Computed values

AlSiP3 (space group Pnma)
functional: DFT-PBE
volume: 18.0 Å³/atom
experiment: volume 17.61 Å³/atom (diffraction)

CaCoH3 (space group Pm-3m)
functional: DFT (r2SCAN)
density: 3.87 g/cm³
cohesive energy: 3.28 eV/atom

VF2 (space group P312)
functional: r2SCAN+rVV10
largest atomic moment: 2.23 μB
magnetisation: 0.31 T
lead of parallel spins over the best other order: -249 meV per magnetic atom

CoGaSc (space group Pnma, no. 62)
functional: DFT (r2SCAN)
volume: 15.9 Å³/atom

LiLuO8W2 (space group I-4, no. 82)
functional: hybrid DFT (HSE06)
calculated least direct gap: 5.20 eV

F6PtXe (space group P-1, no. 2)
functional: DFT (r2SCAN)
largest atomic moment: 0.55 μB
magnetisation: 0.16 T
size of the spin polarisation at Fermi level: 100 %
lead of parallel spins over the best other order: 3 meV per magnetic atom

F3LiV (space group R-3c, no. 167)
functional: DFT-PBE
calculated band gap: 1.05 eV

PF3·H2O (space group P21, no. 4)
functional: r2SCAN+rVV10
volume: 12.0 Å³/atom

FeMoO12S3 (space group R-3, no. 148)
functional: hybrid DFT (HSE06)
calculated least direct gap: 1.45 eV
density: 3.17 g/cm³

CoMoO(PO4) (space group C2/c)
functional: r2SCAN+U
largest atomic moment: 2.61 μB
magnetisation: 0.00 T
lead of parallel spins over the best other order: -35.7 meV per magnetic atom

ReOCl3 (space group C2/m)
functional: r2SCAN+rVV10
largest atomic moment: 0.75 μB
magnetisation: 0.00 T
size of the spin polarisation at Fermi level: 0.0 %
lead of parallel spins over the best other order: -15 meV per magnetic atom

L12 AlZr3
functional: DFT (r2SCAN)
density: 5.95 g/cm³
energy above competing phases: -11 meV/atom
cohesive energy: 5.47 eV/atom
states at Fermi level: 0.68 per eV per atom
experiment: density 5.971 g/cm³ (X-ray density)